First-principles data

Formula, lab value, Method, Calculated smallest valence-to-conduction band separation at the same k-point [eV], VBM quasiparticle weight Z, Quasiparticle weight at the conduction band minimum, Calculated Eg (with SOC) [eV], Calculated spin-orbit-corrected direct band-gap energy [eV]
B-Ta2O5, "Ta2O5 (Amm2): band gap = 4.0 eV (powder, diffuse reflectance); Ta2O5 (orthorhombic): band gap = 4.1 eV", GW (G₀W₀@r²SCAN), 5.16, 0.75, 0.81, 4.96, 5.14